Simulation summary

crystal	space group	lab value	theory	remark	result
L21 Ni2ZrAl	-	a = 6.12 Å	r2SCAN	-	a-axis lattice constant 6.083 Å
A15 V3Ga	Pm-3n	a = 4.816 Å (A15)	LDA	-	a-axis lattice constant 4.672 Å
olivine-type cadmium orthogermanate	Pnma, orthorhombic	a = 11.12, b = 6.57, c = 5.19 Å (diffraction, on the paper's own axes)	HSE06	-	a-axis lattice constant 11.241 Å; unit-cell parameter b 6.602 Å; length of lattice vector c 5.210 Å
huanzalaite (magnesium tungsten oxide)	-	a = 4.688 Å (single crystal, 293 K, single-crystal X-ray diffraction, on the paper's own axes)	rVV10	-	a-axis lattice constant 4.720 Å; unit-cell parameter b 5.752 Å; length of lattice vector c 4.987 Å; β 90.47 deg
monoclinic lanthanum orthophosphate	-	a = 6.839, b = 7.075, c = 6.508 Å (monazite, P21/n setting, powder XRD, on the paper's own axes)	PBE0	-	a-axis lattice constant 6.498 Å; unit-cell parameter b 7.100 Å; length of lattice vector c 8.274 Å; β 126.06 deg
hcp lutetium	-	a = 3.505 Å (hcp)	RPBE	-	a-axis lattice constant 3.556 Å; length of lattice vector c 5.558 Å
Heusler Ni2MnSn	-	a = 6.053 Å (L21, 298 K)	rVV10	-	a-axis lattice constant 6.081 Å
wadeite-type potassium tetrasilicate	-	a = 6.612, c = 9.51 Å (high-pressure phase K2SiSi3O9)	PBE0	-	a-axis lattice constant 6.636 Å; length of lattice vector c 9.534 Å
orthorhombic CsNbB2O6	Pmn21, orthorhombic	a = 7.527, b = 3.988, c = 9.717 Å (diffraction, on the paper's own axes)	rVV10	-	a-axis lattice constant 7.612 Å; unit-cell parameter b 4.003 Å; length of lattice vector c 9.774 Å
orthorhombic molybdenum diiodide	Cmce, orthorhombic	a = 15.803, b = 12.562, c = 12.562 Å (diffraction, on the paper's own axes)	MS2	-	a-axis lattice constant 16.906 Å; unit-cell parameter b 12.724 Å; length of lattice vector c 12.714 Å
cubic indium monotelluride	Fm-3m, cubic	a = 6.177 Å (298 K)	vdW-DF-cx	-	a-axis lattice constant 6.184 Å
monoclinic Pb7Bi4Se13	C2/m, monoclinic	a = 13.991, b = 4.262, c = 23.432 Å (300 K, on the paper's own axes)	BLYP	it relaxed far from the starting structure	a-axis lattice constant 14.771 Å; unit-cell parameter b 4.389 Å; length of lattice vector c 25.050 Å; β 97.14 deg